cubic rubidium telluride
functional: SevenNet-l3i5 (machine-learned potential)
volume: 53 Å³ per atom

NaTl-type LiZn [No. 227]
functional: DFT-PBEsol
volume: 14 Å³ per atom
expt.: volume 15.14 Å³/atom (diffraction)

GaAlAs$_2$ [No. 156], at 8 GPa
functional: DFT-PBEsol
volume: 21 Å³ per atom

Ca$_4$Se$_3$O [No. 221]
functional: DFT-PBEsol
volume: 23 Å³ per atom

zinc-blende SiGe [No. 216], at 1.5 GPa
functional: optB86b-vdW
volume: 21 Å³ per atom

LaRu$_2$Si$_2$ [No. 139]
functional: CHGNet 0.3.0 (machine-learned potential)
volume: 18 Å³ per atom

TiRu2Al [P4/mmm]
functional: SevenNet-0 (machine-learned potential)
volume: 14 Å³ per atom

hcp cadmium [No. 194], at 1 GPa
functional: PET-OMat-S (machine-learned potential)
volume: 22 Å³ per atom
expt.: Cd (P63/mmc) at ambient pressure: volume 21.59 Å³/atom (diffraction)